Fe5Pt2PdNi2 in No. 123, (100) biaxial strain, ε = +2.4% by PBEsol → c-axis length 18.43 Å, D_calc 11.59 g/cc, average nearest-neighbor distance 2.548 Å, shortest Fe–neighbor distance in the first coordination shell 2.518 Å, maximum distance from Fe to its first-shell neighbors 2.689 Å, ε_⊥ (normal to the (100) plane) -1.338 %
PbO2 in No. 141, (100) biaxial strain, ε = +2% by r²SCAN → c-axis length 10.96 Å, D_calc 8.078 g/cc, average nearest-neighbor distance 2.164 Å, shortest O–neighbor distance in the first coordination shell 2.160 Å, maximum distance from O to its first-shell neighbors 2.217 Å, ε_⊥ (normal to the (100) plane) -1.589 %; vs experiment: unstrained PbO2 (P42/mnm): density = 9640 kg/m³ (298 K)
ZnTe in P6422, -2% biaxial strain in the (10-10) plane by HSE06 → c-axis length 9.531 Å, D_calc 6.295 g/cc, average nearest-neighbor distance 2.667 Å, shortest Zn–neighbor distance in the first coordination shell 2.659 Å, maximum distance from Zn to its first-shell neighbors 2.686 Å, ε_⊥ (normal to the (10-10) plane) 1.533 %; vs experiment: unstrained ZnTe (F-43m): density = 5.6 g/cm³
r-BN in No. 160 by r2SCAN+rVV10 (remark: doubtful) → c-axis length 9.759 Å; vs experiment: a = 2.504, c = 10.01 Å (rhombohedral, hexagonal axes)
Ba3SrTa2O9 in No. 164 by HSE06 (remark: doubtful: two programs disagree under PBEsol) → c-axis length 7.642 Å; vs experiment: a = 5.95, c = 7.47 Å (powder)
La4Ag2PbGa in R-3m, +1.2% uniaxial strain along [11-20] by r²SCAN → c-axis length 26.70 Å, D_calc 7.536 g/cc, average nearest-neighbor distance 3.246 Å, shortest Ag–neighbor distance in the first coordination shell 3.238 Å, maximum distance from Ag to its first-shell neighbors 3.902 Å, mean transverse normal strain -0.457 %
CO2-III in Cmce by HSE06+D3 → c-axis length 6.563 Å, D_calc 1.605 g/cc, average nearest-neighbor distance 1.162 Å, shortest O–neighbor distance in the first coordination shell 1.162 Å, maximum distance from O to its first-shell neighbors 1.162 Å; vs experiment: CO2 (dry ice, Pa-3): density = 1560 kg/m³
C10F8 in No. 14, 0.5 GPa by r2SCAN+D3(BJ) (remark: doubtful: two programs disagree under rVV10) → c-axis length 8.551 Å, (V − V_0)/V_0 -4.196 %